Computed values

According to r²SCAN, BaNbF₆ (space group No. 12) has a heat of formation of -3.66 eV atom⁻¹.

According to r²SCAN, YAl3C3 (space group Pbca) has a net magnetization of 0.00 Bohr magnetons per atom.

At the r2SCAN+rVV10 level, CuScS₂ (space group No. 156) shows an atomic volume of 17.9 A^3/atom. When it is measured, the volume is 18.40 Å³/atom (diffraction).

At the r²SCAN level, NaAg₂Te₂ (space group No. 164) shows a net magnetization of 0.00 Bohr magnetons per atom.

At the r²SCAN level, LiCu₂BeAlTe₄ (space group No. 62) shows an atomic volume of 24.0 A^3/atom.

At the r²SCAN level, ThTaN₃ (space group No. 160) shows a density ρ of 11.04 g cm⁻³ and a crystal binding energy relative to isolated atoms of 7.24 eV atom⁻¹.

At the r2SCAN+U+rVV10 level, PbNi2Re2TeO14 (space group P3) shows a largest atomic magnetic moment of 1.73 Bohr magnetons, a Js of 0.00 T and a lowest energy among non-FM spin configurations, referenced to FM of -2.3 meV per magnetic atom.

At the r2SCAN+rVV10 level, bismuth monoxide (BiO) (space group No. 12) shows a density ρ of 8.15 g cm⁻³, a crystal binding energy relative to isolated atoms of 3.52 eV atom⁻¹ and an electronic density of states at the Fermi level N(EF) of 0.041 per eV per atom.

According to r²SCAN, Sr₁₂GdBi₁₁Cu₁₂S₃₆ (space group No. 6) has a heat of formation of -1.13 eV atom⁻¹.

According to r2SCAN+rVV10, HgGeSe (space group No. 11) has a bulk modulus B0 of 29 GPa.

According to r2SCAN+rVV10, 1T-chromium ditelluride has an exfoliation energy (E_exf) of 27.5 meV Å⁻² and a non-dispersion part of the exfoliation energy of 11.4 meV Å⁻².

At the r²SCAN level, ScNi₄Zn (space group No. 216) shows a net magnetization of 0.00 Bohr magnetons per atom.

At the r²SCAN level, Nb₅Se₄ (space group No. 87) shows a net magnetization of 0.00 Bohr magnetons per atom.

At the DD-RSH-CAM level, GaGeH3CO3 (space group R-3) shows a calculated fundamental gap at the DD-RSH-CAM level of 8.01 eV.

At the r2SCAN+rVV10 level, InTaSe₂ (space group No. 187) shows a density ρ of 8.07 g cm⁻³, an E_compound − E_competing phases of -17 meV/atom, a crystal binding energy relative to isolated atoms of 4.84 eV atom⁻¹ and an electronic density of states at the Fermi level N(EF) of 0.36 per eV per atom.

At the r²SCAN level, Zr11N15 (space group C2/m) shows a bulk modulus B0 of 188 GPa.